First-principles data

r2SCAN+rVV10 predicts that C8H8Cl2N4Pd (space group P-1) has an atomic volume of 11.2 Å³ per atom. As measured, C8H8Cl2N4Pd (P-1) has a volume of 11.57 Å³/atom (150 K, diffraction).

r2SCAN+rVV10 predicts that K3CeP2 (space group Ibam) has an atomic volume of 36.0 Å³ per atom.

r2SCAN meta-GGA gives Hf3IrCu2Al3 (space group P-62m) an atomic volume of 16.4 Å³ per atom.

r2SCAN meta-GGA predicts that Zr6Pt7Ga16 (space group Fm-3m) has an atomic volume of 16.6 Å³ per atom.

r2SCAN meta-GGA predicts that La2TiRh3As4 (space group P-4m2) has an atomic volume of 19.1 Å³ per atom.

r2SCAN meta-GGA predicts that Sc2Nb4Sn3C3 (space group C2/c) has an atomic volume of 16.3 Å³ per atom.

r2SCAN meta-GGA gives VCr (space group Fd-3m) an atomic volume of 12.4 Å³ per atom.

r2SCAN meta-GGA gives Ca5Pd4Zn (space group P4/mmm) an atomic volume of 22.0 Å³ per atom.

r2SCAN meta-GGA gives Ba2LaAg6 (space group P6/mmm) an atomic volume of 27.8 Å³ per atom.

r2SCAN meta-GGA predicts that Ni2Cu2Zn3 (space group Cmmm) has an atomic volume of 12.0 Å³ per atom.

r2SCAN meta-GGA gives Ba2EuPuO6 (space group P21/c) an atomic volume of 16.6 Å³ per atom.

r2SCAN meta-GGA gives Mg6Cu2In (space group Immm) an atomic volume of 19.7 Å³ per atom.

r2SCAN meta-GGA gives Y2(SeO3)3 (space group P63/m) an atomic volume of 18.6 Å³ per atom.

r2SCAN meta-GGA predicts that ZrPtSb (space group Pnma) has an atomic volume of 20.1 Å³ per atom.

r2SCAN+rVV10 predicts that Na3Pu2SbSe6 (space group C2/m) has an atomic volume of 26.1 Å³ per atom.

r2SCAN+rVV10 predicts that Rb4Dy3NpS8 (space group R-3m) has an atomic volume of 27.3 Å³ per atom.

r2SCAN meta-GGA predicts that Ta2CoRh5 (space group Pbam) has an atomic volume of 14.2 Å³ per atom.

r2SCAN meta-GGA predicts that Li7Mg (space group Fm-3m) has an atomic volume of 20.8 Å³ per atom.

r2SCAN+rVV10 predicts that Ag5SbTe6 (space group C2/m) has an atomic volume of 25.3 Å³ per atom.

r2SCAN meta-GGA gives CaMoON2 (space group P1) an atomic volume of 12.3 Å³ per atom.

r2SCAN meta-GGA gives Ca4ZnGa2 (space group R-3m) an atomic volume of 27.8 Å³ per atom.

r2SCAN+rVV10 gives K3InCl6 (space group P21/c) an atomic volume of 27.6 Å³ per atom. In experiments on it, the volume is 27.65 Å³/atom (295 K, diffraction).

r2SCAN+rVV10 gives CsSmSe4 (space group P4/nbm) an atomic volume of 29.9 Å³ per atom.

r2SCAN meta-GGA gives Ca2MgIr4Ga3 (space group P-4m2) an atomic volume of 18.4 Å³ per atom.